r2SCAN meta-GGA run on Al4CuCoNb (P4/mmm) finished: calculated band gap Eg = 0.00 eV
r2SCAN meta-GGA run on RuCrSr2O5 (I4mm) finished: total magnetic moment per atom = 0.00 μB/atom
r2SCAN meta-GGA run on Co2Pd2Pt6Si (P4/mmm) finished: total magnetic moment per atom = 0.57 μB/atom
r2SCAN meta-GGA run on Th9B2C4 (P2/m) finished: total magnetic moment per atom = 0.00 μB/atom
r2SCAN+U+rVV10 run on Fe3NBr4 (P1) finished: E_f = -0.45 eV per atom
HSE06 hybrid DFT run on Na2Te2 (P63/mmc) finished: calculated band gap Eg = 0.90 eV
r2SCAN+U run on CrKF6 (R-3) finished: density ρ = 3.10 g/cm^3, energy relative to the most stable decomposition products = -51 meV/atom
r2SCAN+U run on manganese tetrafluoride (MnF4) (P-1) finished: E_f = -2.39 eV per atom [expt.: MnF4 (phase not stated): formation enthalpy -1108 kJ/mol (298 K)]
r2SCAN meta-GGA run on Pb2TlRh3 (P6/mmm) finished: E_f = -0.13 eV per atom
r2SCAN+U run on Mn2F5 (Immm) finished: density ρ = 3.56 g/cm^3, energy relative to the most stable decomposition products = 42 meV/atom [expt.: Mn2F5 (phase not stated): density 3.86 g/cm³ (powder, directly measured, not X-ray)]
r2SCAN meta-GGA run on iron(II) molybdate (FeMoO4) (I41md) finished: largest site-resolved magnetic moment = 3.62 Bohr magnetons, magnetic polarization J = 0.00 T, unsigned degree of spin polarisation at EF = 0.0 %, energy advantage of parallel spin alignment over the best alternative arrangement = -17 meV per magnetic atom
r2SCAN+rVV10 run on CsSbF6 (R-3) finished: volume = 17.1 Å3/atom [expt.: volume 18.62 Å³/atom (diffraction)]